Calculated properties

When B2NP in Cm, no. 8 (+0.75% uniaxial deformation along [010]) is calculated with PET-OMat-S+D3(BJ) (machine-learned potential), the atomic volume is 10 Å³/atom.
As measured, Au2Bi (Fd-3m) at ambient pressure has a volume of 20.87 Å³/atom (diffraction). When C15 Au2Bi (pressure: 6 GPa) is calculated with PBEsol, the atomic volume is 20 Å³/atom.